Computed values

1. CuHf (Pm-3m): MACE-MPA-0 (machine-learned potential) (remark: without LO-TO splitting) maximum zone-center phonon frequency (no LO-TO splitting) 119 1/cm
2. MnCr2SiSe6 (R3), +2% (0001) biaxial strain: PBEsol+DMFT theoretical energy band gap 0.34 eV
3. Cs2PdCdBr6 (I4/mmm): PBEsol K_0 18 GPa
4. Mg4HgPbSe4Te2 (Cm), +1.5% (010) biaxial strain: LDA electron effective mass m* 0.21 m_e
5. elemental sulfur (Pnnm), under 4.5 GPa pressure: rev-vdW-DF2 theoretical energy band gap 1.20 eV [experiment: S (Fddd) at ambient pressure: band gap 2.6 eV (300 K)]
6. Ga2In2P3As (Cc): PBEsol total energy with respect to the Cmm2-ordered phase 6.287 meV/atom
7. K2NiF4-type Sr2VO4, +0.75% (001) biaxial strain: r2SCAN theoretical energy band gap 0.00 eV [experiment: Sr2VO4 (I4/mmm): band gap 0.2 eV (film, optical conductivity)]
8. TaSn (F-43m): HSE06 DOS near E_F (about ±0.2 eV) 0.598 states/eV per atom, average Fermi velocity 4.936 10⁵ m/s
9. LaPd6Bi (P4/mmm): PBEsol K_0 142 GPa
10. Cd3SnS2Se2 (Pmm2): HSE06 theoretical energy band gap 0.00 eV
11. CdMnTe2 (Cm): r2SCAN distance from tellurium to the closest atom in its first coordination shell 2.737 angstrom, distance from Te to its farthest first-shell neighbor 2.841 angstrom
12. In3Al2As5 (R-3m): r2SCAN+D3(BJ) (remark: doubtful: it includes the strain energy of another functional's geometry) enthalpy of formation -0.19 eV/atom